Q: What does DFT-r2SCAN give for ordered In0.25Al0.75N (P3m1, no. 156)?
A: The average volume per atom is 11.6 A^3/atom.

Task: estimate the DFT (LDA) result for ordered Ge0.5Sn0.5O2 (Cmmm, no. 65).
Answer: average volume per atom 10.8 A^3/atom

Experimentally, Bi2O2Se (I4/mmm) has a volume of 18.49 Å³/atom (diffraction).
Q: What does PET-OMAD-S (machine-learned potential) give for bismuth oxyselenide (Bi2O2Se) (I4/mmm, no. 139)?
A: The average volume per atom is 18.2 A^3/atom.

Task: estimate the DFT-PBEsol result for TaNb2C3 (Immm, no. 71).
Answer: average volume per atom 11.0 A^3/atom

Task: estimate the DFT-PBEsol result for Li2Mg4CoAu (R-3m, no. 166).
Answer: average volume per atom 16.3 A^3/atom

Q: What does PET-MAD-S 1.6 (machine-learned potential) give for CaPd2Si2 (Fmmm, no. 69)?
A: The average volume per atom is 17.4 A^3/atom.

Task: estimate the Stillinger-Weber (force field) result for ordered ZnSe0.5Te0.5 (R3m, no. 160).
Answer: average volume per atom 25.6 A^3/atom

As measured, LiH2OCl (Cmcm) has a volume of 11.26 Å³/atom (173 K, diffraction).
Q: What does PBE+D3 give for LiH2OCl (Cmcm, no. 63)?
A: The average volume per atom is 10.9 A^3/atom.

As measured, KNaSe (Pnma) has a volume of 28.00 Å³/atom (diffraction).
Q: What does DFT-r2SCAN give for KNaSe (F-43m, no. 216)?
A: The average volume per atom is 32.3 A^3/atom.

Q: What does SevenNet-0+D3(BJ) (machine-learned potential) give for Sb2SeSI2 (Pmc21)?
A: The average volume per atom is 30.1 A^3/atom.

Experiment gives MgAg (Pm-3m) a volume of 18.16 Å³/atom (diffraction).
Q: What does EAM (force field) give for MgAg (R-3m, no. 166) (remark: doubtful: it relaxed to a cell whose proportions differ from the given one's by over 8%)?
A: The average volume per atom is 19.5 A^3/atom.

Task: estimate the DFT-PBEsol result for NbTiO4 (I-4m2, no. 119).
Answer: average volume per atom 12.1 A^3/atom

Task: estimate the PET-OMat-S (machine-learned potential) result for TiVSi4 (Pm).
Answer: average volume per atom 13.7 A^3/atom

As measured, AgZn (Pm-3m) has a volume of 15.72 Å³/atom (diffraction).
Task: estimate the AM05 result for β′-AgZn (Pm-3m, no. 221).
Answer: average volume per atom 15.0 A^3/atom

Q: What does DFT-PBEsol give for Ca2MgCdN2I2 (Cmm2, no. 35)?
A: The average volume per atom is 25.5 A^3/atom.

Q: What does DFT-PBEsol give for L12 Pd3Fe (Pm-3m, no. 221)?
A: The average volume per atom is 14.0 A^3/atom.